DFT results

Sc2SSeTe, isolated sheet by LAK (remark: doubtful) => CBM depth below vacuum 4.37 eV
Al2NP in No. 160 by DFT (LDA) (remark: without LO-TO splitting) => highest Γ-point phonon frequency 649 cm^-1
face-centered cubic elemental silver by DFT (LDA) => cell volume per atom 16.0 Å³/atom; vs observed: volume 17.05 Å³/atom (293 K, diffraction)
Ge2SbGaS5 in No. 156 by r²SCAN+rVV10 (remark: doubtful: the gap is so narrow that the bands may be inverted) => m_e* 0.26 m₀
AlCoRuNb in No. 99, -2.4% biaxial strain in the (001) plane by DFT (r2SCAN) => lowest zone-center optical phonon frequency (negative if imaginary) 162.3 cm^-1
GaAlPSb in Pmm2 by DFT (LDA) => enthalpy of formation -0.26 eV atom⁻¹
AlCuAgRh in No. 216 by SevenNet-0 (machine-learned potential) => enthalpy of formation -0.27 eV atom⁻¹
Ga2InYO6 in No. 146 by DFT (PBEsol) => cell volume per atom 11.5 Å³/atom
Mg4SSeTe2 in P-42m, +0.5% biaxial strain in the (001) plane by MACE-MPA-0 (machine-learned potential) => strain energy per atom 0.211 meV atom⁻¹, mean in-plane stress (negative in compression) 0.225 GPa
LuTaO4 (lutetium tantalate) in No. 115, at 15 GPa by PET-OMAD-S+D3(BJ) (machine-learned potential) (remark: doubtful; without LO-TO splitting) => highest Γ-point phonon frequency 732 cm^-1
rock-salt ZnO in Fm-3m by PBEsol+D3 => bulk modulus B_0 205 GPa; vs observed: bulk modulus 202.5 GPa (powder, 300 K, high-pressure X-ray diffraction)
AlCuCo in No. 216 by DFT (PBEsol) (remark: without LO-TO splitting) => highest Γ-point phonon frequency 313 cm^-1